DFT results

crystal & space group & system & functional & remark & result & expt. \\
\hline
low quartz (SiO2) & - & (0001)-plane biaxial strain: +2.4% & PBE & doubtful & hole mass (harmonic mean over directions) 3.542 m_e & - \\
TlSbO3 & R-3 & - & PBEsol & - & volume 17.7 Å³/atom & TlSbO3 (P6322): volume 17.40 Å³/atom (diffraction) \\
YMoSe3 & P3m1 & (0001)-plane biaxial strain: +1.2% & r²SCAN & - & density of states within about 0.2 eV of the Fermi level 0.418 states/eV per atom; spin polarisation near the Fermi level -28.73 %; largest spin moment on one atom 1.770 μB & - \\
Mo4S4SeTe3 & Pm & -0.5% biaxial strain in the (001) plane & r²SCAN+D3(BJ) & - & volume 21.3 Å³/atom & - \\
YTaBr7Cl & P1 & (100)-plane biaxial strain: -1.2% & PBE+D3(BJ) & - & calculated band gap 1.54 eV & - \\
Cs2SeBr6 & Fm-3m & -1.2% strain applied along the [111] axis & PBEsol & without LO-TO splitting & highest zone-center phonon frequency 219 cm-1 & - \\
TiO2(B) & C2/m & - & optB88-vdW & - & volume 12.1 Å³/atom & TiO2 (P42/mnm): volume 10.41 Å³/atom (diffraction) \\
Sc5InN6 & C2/m & -0.8% biaxial strain in the (001) plane & PBE & - & lattice constant a 16.55 Å; lattice constant b 3.198 Å; lattice constant c 5.592 Å; density 5.027 g/cm³; mean distance to the nearest neighbour 2.234 Å; shortest distance from N to its first shell of neighbours 2.213 Å & - \\
K2ZnSiSe4 & I-4 & on the lattice of K2CdSiSe4 & PBE+D3(BJ)+U & - & calculated band gap 2.08 eV & - \\
SrSnTi2O6 & Fm-3m & - & r²SCAN & - & mean electron effective mass 0.65 m_e & - \\
Zr6CN5 & C2/m & - & PBEsol & - & formation energy -1.82 eV/atom & - \\
Cs3SbAsCl9 & P3m1 & - & PBE+D3(BJ) & - & hole mass (harmonic mean over directions) 1.239 m_e & - \\
YIn5N6 & P2/m & - & PBEsol & - & calculated band gap 0.00 eV & - \\
ordered GaSe0.75S0.25 & P3m1 & -1% strain applied along the [1-100] axis & PBE+D3(BJ) & - & volume 23.7 Å³/atom & - \\
ordered Sb2S0.5SeTe1.5 & Cm & +2% biaxial (001) strain at constant perpendicular cell length & PET-OMAD-S+D3(BJ) (machine-learned potential) & - & energy relative to the unstrained cell 6.600 meV/atom; mean in-plane stress, positive in tension 1.830 GPa & - \\
LiBiV2O7 & C2 & -0.8% uniaxial strain along [001] & PBEsol & - & longest distance from Bi to its first shell of neighbours 2.471 Å; mean transverse strain 0.293 % & - \\
Pt3RhAl4 & R3 & - & LDA & - & density of states within about 0.2 eV of the Fermi level 0.449 states/eV per atom & - \\
HfTi3O8 & Cm & at 20 GPa & PBE & - & lattice constant a 12.29 Å; lattice constant b 3.672 Å; lattice constant c 8.186 Å; density 5.526 g/cm³; mean distance to the nearest neighbour 1.823 Å; shortest distance from Hf to its first shell of neighbours 1.894 Å & - \\
K2GeAs2 & Ibam & - & r²SCAN & - & volume 30.9 Å³/atom & volume 30.58 Å³/atom (diffraction) \\
Sn2Si4C3Ge3 & Cm & (010)-plane biaxial strain: -1.2% & SCAN & - & density of states within about 0.4 eV of the Fermi level 0.112 states/eV per atom & - \\
CsO3Cl & P2_1/m & - & PBEsol & - & lowest optical phonon at the zone centre (negative if imaginary) 28.85 cm⁻¹; mean electronic relative permittivity 2.318; long-wavelength refractive index (mean over directions) 1.522 & CsO3Cl (R3m): refractive index 1.587 (powder, at 589 nm, in the basal plane, grain immersion in white light) \\
ZnSiCl6 & R-3 & - & PBE & - & elastic constant C33 80.02 GPa; elastic constant C44 14.25 GPa; Poisson's ratio (Hill average) 0.287; longitudinal speed of sound in a polycrystal 4.153 km/s; transverse speed of sound in a polycrystal 2.268 km/s; elastic Debye temperature 270.7 K & - \\
Cs2SnPCl & P-6m2 & - & PBEsol & - & volume 40.7 Å³/atom & - \\
FeRu & Pm-3m & - & PBEsol & not the ground state; doubtful & bulk modulus 255 GPa & - \\